{"compound": "CrCl3", "space_group": "Pm-3m", "method": "LAK", "remark": "not the ground state", "volume [Å³ per atom]": 26.6, "experimental value": "CrCl3 (P3212): volume 22.60 Å³/atom (diffraction)"}
{"compound": "CrPt5", "space_group": "Cmmm", "method": "r2SCAN+rVV10", "net magnetic moment [μB per atom]": 0.55}
{"compound": "hexagonal MnFeGe", "method": "DFT (r2SCAN)", "lattice constant a [Å]": 4.186, "lattice constant c [Å]": 5.275, "density [g/cm³]": 7.609, "mean distance to the nearest neighbour [Å]": 2.490, "longest distance from Mn to its first shell of neighbours [Å]": 2.753, "experimental value": "a = 4.104, c = 5.223 Å (MnGeNi type, hexagonal)"}
{"compound": "U4ReOsAl6", "space_group": "P-3m1", "system": "[0001] axis strained uniaxially by +1.5%", "method": "PBEsol+SOC", "density of states within about 0.4 eV of the Fermi level [states/eV per atom]": 1.739, "largest spin moment on one atom [μB]": 1.609, "largest orbital moment on one atom, in size [μB]": 1.066}
{"compound": "Zr2WTi2C5", "space_group": "R-3m", "system": "at 12 GPa", "method": "CHGNet 0.3.0 (machine-learned potential)", "volume [Å³ per atom]": 10.9}
{"compound": "Ta2VFe3", "space_group": "R-3m", "method": "PBEsol+DMFT", "largest lasting moment of a d shell in the paramagnet [μB]": 0.431, "largest instantaneous moment of a d shell [μB]": 1.817, "mass enhancement of the quasiparticles": 1.364}
{"compound": "Co4PtSi5", "space_group": "P4/m", "method": "DFT (PBEsol)", "density of states within about 0.2 eV of the Fermi level [states/eV per atom]": 0.654, "spin polarisation near the Fermi level [%]": -13.35, "largest spin moment on one atom [μB]": 0.305}
{"compound": "RuIrNi4Al2C", "space_group": "P4/mmm", "system": "+1.2% uniaxial strain along [110]", "method": "DFT (r2SCAN)", "calculated band gap [eV]": 0.00}
{"compound": "ζ-Mn2N", "space_group": "Pbcn", "method": "DFT (r2SCAN)", "lattice constant a [Å]": 4.386, "lattice constant b [Å]": 5.617, "lattice constant c [Å]": 4.866, "density [g/cm³]": 6.864, "mean distance to the nearest neighbour [Å]": 1.943, "experimental value": "Mn2N (phase not stated): density 6.572 g/cm³ (X-ray density)"}
{"compound": "HgTe", "space_group": "P63/mmc", "method": "optB86b-vdW", "density of states within about 0.2 eV of the Fermi level [states/eV per atom]": 0.585}
{"compound": "V5Pt7", "space_group": "C2/m", "method": "PET-OMat-S (machine-learned potential)", "remark": "without LO-TO splitting", "highest zone-center phonon frequency [cm⁻¹]": 264}
{"compound": "Fe5GaSi2", "space_group": "I4/mmm", "method": "PET-OMat-S (machine-learned potential)", "bulk modulus [GPa]": 208}
{"compound": "SnZrO3", "space_group": "Amm2", "method": "vdW-DF", "mean electron effective mass [electron masses]": 0.40}
{"compound": "TiCo", "space_group": "Pnma", "method": "rev-vdW-DF2", "calculated band gap [eV]": 0.00, "experimental value": "TiCo (Pm-3m): band gap 0 eV (a metal, no gap)"}
{"compound": "SeOH2", "space_group": "Pca21", "system": "at 1.5 GPa", "method": "HSE06+D3", "volume [Å³ per atom]": 11.8}
{"compound": "InSnSb", "space_group": "F-43m", "method": "DFT (r2SCAN)", "density [g/cm³]": 6.358, "mean distance to the nearest neighbour [Å]": 3.112, "lattice constant a [Å]": 7.187, "mean distance from the In site to its 8 nearest neighbours [Å]": 3.112}
{"compound": "AuCu3", "space_group": "Pmm2", "method": "PET-OMAD-S (machine-learned potential)", "formation energy [eV per atom]": 0.00, "experimental value": "AuCu3 (Pm-3m): formation enthalpy -29 kJ/mol (320 K)"}
{"compound": "CoPdAu2In", "space_group": "P3m1", "method": "PET-OMat-S (machine-learned potential)", "shear modulus (Hill average) [GPa]": 19.71, "Young's modulus (Hill average) [GPa]": 55.67, "elastic constant C11 [GPa]": 135.1, "elastic constant C12 [GPa]": 101.5, "elastic constant C13 [GPa]": 75.35, "elastic constant C33 [GPa]": 178.1}
{"compound": "CuGeF4", "space_group": "C2/c", "system": "3 GPa", "method": "HISS", "net magnetic moment [μB per atom]": 0.17}
{"compound": "PtNi3Si2", "space_group": "P-6m2", "system": "at 1.5 GPa", "method": "DFT (r2SCAN)", "lattice constant a [Å]": 3.991, "lattice constant c [Å]": 5.133, "density [g/cm³]": 10.02, "mean distance to the nearest neighbour [Å]": 2.346, "shortest distance from Pt to its first shell of neighbours [Å]": 2.304, "longest distance from Pt to its first shell of neighbours [Å]": 2.672}
{"compound": "Al4SiO8", "space_group": "C2/m", "system": "-3.6% biaxial strain in (001), no Poisson relaxation", "method": "PET-OMat-S+D3(BJ) (machine-learned potential)", "energy relative to the unstrained cell [meV/atom]": 35.31, "mean in-plane stress, positive in tension [GPa]": -16.38}
{"compound": "Cs2NiBrCl5", "space_group": "I4mm", "system": "+2.4% isotropic strain within the (001) plane", "method": "sX-LDA", "calculated smallest direct gap [eV]": 1.560}
{"compound": "LiNbRhIn", "space_group": "F-43m", "method": "DFT-LDA", "mean electron effective mass [electron masses]": 0.30}
{"compound": "SnGeSi7C3", "space_group": "Cm", "system": "-4.5% biaxial strain in the (001) plane", "method": "DFT (PBEsol)", "density of states within about 0.4 eV of the Fermi level [states/eV per atom]": 0.240, "energy relative to the unstrained cell [meV/atom]": 38.58, "mean in-plane stress, positive in tension [GPa]": -9.110}